As2SSe2 in R-3m (-1.5% biaxial strain in the (0001) plane) was studied in HSE06+D3(BJ), where its computed smallest direct gap equals 0.779 eV, its energy relative to the unstrained cell equals 4.812 meV/atom and its mean in-plane stress, positive in tension equals -2.498 GPa.
As measured, Cu2SnS3 (Cc) has a volume of 20.11 Å³/atom (diffraction). Within MACE-MPA-0 (machine-learned potential), Cu2SnS3 in Imm2 is found to have a volume of 20.4 Å³/atom.
Cl6 Hg1 Na2 Pb1 in R3, No. 146 was studied in vdW-DF2, where its formation energy equals -1.46 eV/atom.
Within PBEsol, Ge2 Rh3 in P-3m1, No. 164 is found to have a resistivity at 300 K of 6.4 μΩ cm.
Within HSE06, AgInSn in Ima2 is found to have a density of states within about 0.4 eV of the Fermi level of 0.352 states/eV per atom and an energy of mixing from AgIn2 and AgSn2 in the I4/mcm structure of -16.23 meV/atom.
Within MACE-MPA-0 (machine-learned potential), Au4 In1 Pb1 Ti6 in I4/mmm, No. 139 is found to have a formation energy of -0.23 eV/atom.
Within DD-RSH-CAM+SOC, Lu2 O2 Te1 in P-3m1, No. 164 is found to have a computed band gap of 1.01 eV.
As1 Bi1 Se1 in C2/m, No. 12 (0.5 GPa) was studied in BEEF-vdW, where its volume equals 29.1 Å³/atom.